Computed values

compound, symmetry, system, experiment, method, remark, magnetic moment per atom [μB per atom]
inverse Heusler CoFe₂Ge, -, +2% uniaxial deformation along [001], "unstrained CoFe2Ge (F-43m): saturation moment per atom = 1.25 μB (polycrystal, 5 K, SQUID magnetometry at 5 T)", rMS-RPBEl, -, 1.26
AlB2-type CrB₂, -, -, -, r²SCAN+SOC, -, 0.67
CoCu, No. 51, -, -, DFT (r2SCAN), -, 0.94
perovskite NiKF₃, No. 221, -0.75% (001) biaxial strain, -, TPSS, -, 0.00
tetragonal ErPO₄, -, -, -, hybrid DFT (HSE06), -, 0.50
Al₃Pd₂U, No. 191, -, -, optB88-vdW+SOC, not the ground state, 0.28
Cr₅CuSe₈, No. 216, -, -, PBEsol+SOC, -, 1.07
CsMnFeO6, P-31m, -, -, MS0, not the ground state, 0.45
Cu₂PtCo₂Mn₃, No. 42, -, -, DFT (PBEsol), doubtful, 0.00
IrSi₄O₁₀, No. 130, -, -, rVV10+U+SOC, -, 0.18
Ni₉Mn₂Hf, No. 139, ordered I4/mmm structure with 56% unlike-atom pairs, -, DFT (r2SCAN), -, 0.94
Ga₃Co₄Fe, No. 166, -1% (0001) biaxial strain, -, DFT (PBEsol), -, 0.64
U₂SbN₂, No. 164, -, -, DFT-LDA, -, 0.20
Pt₄UB, No. 191, +0.5% (11-20) biaxial strain, -, DFT-LDA, -, 0.34
NbCrSrBaO₆, No. 216, "spin-polarized, FM", -, DFT-LDA, -, 0.30
AuMnSe₄, No. 10, moments aligned ↑↑↓, -, DFT (PBEsol), -, 0.11
VMg₄O₅, No. 87, parallel spins, -, r²SCAN-L, -, 0.30
WFeO₄Cl, No. 59, up-up-down-down spin configuration, -, rev-vdW-DF2, -, 0.00
VCsSe₂, No. 15, "AFM, alternating (010) planes", -, DFT (r2SCAN), -, 0.00
Zn₂CuP₂O₈, No. 2, -3.6% (100) biaxial strain, -, GAM, -, 0.08
Co₃Y, No. 166, -, "net moment = 0.45 μB/atom (by vibrating-sample magnetometry, on a powder)", WC, -, 0.87
Y2Ir2Co, Immm, at 15 GPa, -, DFT (PBEsol), -, 0.17
Hg₄CoY₅, No. 123, -, -, DFT (r2SCAN), -, 0.07
Al₅Mn₃, No. 65, -0.75% (001) biaxial strain, -, DFT (PBEsol), -, 0.00
La2VNiO6, R-3, +1% biaxial strain in the (0001) plane, -, hybrid DFT (HSE06), not the ground state, 0.30
InPd₄Ni, No. 65, pressurized to 1.5 GPa, -, hybrid DFT (HSE06), -, 0.17
Rh₂NpGe₂, No. 139, "+4.5% [001] uniaxial strain, lateral dimensions fixed", -, hybrid DFT (HSE06), -, 0.85
CoLa₂PbSrTe₂O₁₂, No. 146, -, -, DFT (PBEsol), doubtful: two programs disagree under PBEsol, 0.16
FeSi, P21/c, +1.6% uniaxial strain along [100], "unstrained FeSi (phase not stated): saturation moment per atom = 0.1 μB (5 K, disordered alloy, per Fe atom, magnetisation measurements)", DFT (r2SCAN), -, 0.48
V₂ZnO₄, No. 160, "spin-polarized, FM", -, hybrid DFT (HSE06), -, 0.57
RhLa₂CaO₆, No. 148, -1.5% (0001) biaxial strain, -, DFT (PBEsol), -, 0.10
Ni₄CaSrF₁₂, No. 12, +2% (001) biaxial strain, -, DFT (PBEsol), -, 0.44